MACE-MPA-0 (machine-learned potential) run on L12-ordered CuAu3 finished: E_form = -0.01 eV atom⁻¹ [observed: CuAu3 (phase not stated): formation enthalpy -16.1 kJ/mol (298 K)]
PBEsol run on Mg2Ti3SnO10 in Cm (remark: doubtful: it includes the strain energy of another functional's geometry) finished: E_form = -2.81 eV atom⁻¹
r²SCAN+D3(BJ)-ATM run on ordered Cs2Sn0.5Ge0.5Cl6 in R-3m finished: E_form = -1.79 eV atom⁻¹
PET-MAD-S 1.6 (machine-learned potential) run on Sc5InN6 in Cmmm finished: E_form = -1.84 eV atom⁻¹
PET-OMAD-S (machine-learned potential) run on Ti2VCN2 in P-3m1 finished: E_form = -1.39 eV atom⁻¹
PBEsol run on ordered Hg0.5Zn0.25Cd0.25Te in I-42m finished: E_form = -0.26 eV atom⁻¹
PBEsol run on LiTlGe in P63mc finished: E_form = -0.08 eV atom⁻¹
RPBE run on Mg2Si in Fm-3m (remark: doubtful: it includes the strain energy of another functional's geometry) finished: E_form = -0.15 eV atom⁻¹ [observed: formation enthalpy -67 kJ/mol]
PBEsol run on InSn2 in P21 (remark: doubtful: it includes the strain energy of another functional's geometry) finished: E_form = 0.01 eV atom⁻¹
PBE+D3(BJ) run on bulk Janus 3R-MoSSe finished: E_form = -0.84 eV atom⁻¹
PBEsol run on ZrSc3InGa in P3m1 (remark: doubtful: it includes the strain energy of another functional's geometry) finished: E_form = -0.43 eV atom⁻¹
PET-OMat-S (machine-learned potential) run on CoNiCu in C2/m finished: E_form = 0.05 eV atom⁻¹
PET-MAD-S 1.6 (machine-learned potential) run on ZrHf2Nb2N5 in Imm2 finished: E_form = -1.63 eV atom⁻¹
LDA run on PbSe in Cmcm, ultrathin sheet, number of layers: 1 finished: E_form = -0.37 eV atom⁻¹
LDA run on β-TaNO in P21/c finished: E_form = -2.34 eV atom⁻¹
rev-vdW-DF2 run on Ti2Pt3Se10 in P-3m1 (remark: doubtful: it includes the strain energy of another functional's geometry) finished: E_form = -0.65 eV atom⁻¹
PBE run on NaLaTi2O6 in Cmmm finished: E_form = -3.02 eV atom⁻¹
r2SCAN run on Ga4AlP5 in I-4 (remark: doubtful: it includes the strain energy of another functional's geometry) finished: E_form = -0.56 eV atom⁻¹
PET-OMat-S (machine-learned potential) run on B2 KCl in Pm-3m finished: E_form = -2.03 eV atom⁻¹ [observed: KCl (Fm-3m): formation enthalpy -436.5 kJ/mol (298 K)]
optB88-vdW run on ordered Sn0.5Ge0.5SSe in P21/m (remark: doubtful: it includes the strain energy of another functional's geometry) finished: E_form = -0.29 eV atom⁻¹
rev-vdW-DF2 run on Ti2Sn2MoSe10 in C2, ultrathin sheet, number of layers: 1 finished: E_form = -0.54 eV atom⁻¹
PBE run on Co2P in Pnma (remark: doubtful: it includes the strain energy of another functional's geometry) finished: E_form = -0.49 eV atom⁻¹ [observed: formation enthalpy -45 kcal/mol (298 K)]
AM05 run on TiMoSi4 in F222 (remark: doubtful: it includes the strain energy of another functional's geometry) finished: E_form = -0.65 eV atom⁻¹
r2SCAN run on Hg4TeSO8 in P2 (remark: doubtful: it includes the strain energy of another functional's geometry) finished: E_form = -0.85 eV atom⁻¹
LDA run on ordered Hf1.5Zr0.5Ga in Fmm2 (remark: doubtful: it includes the strain energy of another functional's geometry) finished: E_form = -0.44 eV atom⁻¹
LDA run on PbZnTe2 in P63mc, ultrathin sheet, number of layers: 1 finished: E_form = -0.12 eV atom⁻¹
PBE run on ordered Mg0.25Zn0.5Cd0.25O in Pm (remark: doubtful: it includes the strain energy of another functional's geometry) finished: E_form = -1.59 eV atom⁻¹
PBEsol run on ordered Ge0.5Sn0.5HfO4 in P-4m2 finished: E_form = -2.42 eV atom⁻¹
RPBE run on SrPbTi2O6 in Fm-3m finished: E_form = -2.55 eV atom⁻¹
PET-MAD-S 1.6+D3(BJ) (machine-learned potential) run on Zn4ZrSnSiGeN8 in P1 finished: E_form = -0.67 eV atom⁻¹
SevenNet-l3i5 (machine-learned potential) run on CsRbGeF6 in F-43m finished: E_form = -2.80 eV atom⁻¹
PBEsol run on ZrTiN in Cmmm finished: E_form = -1.40 eV atom⁻¹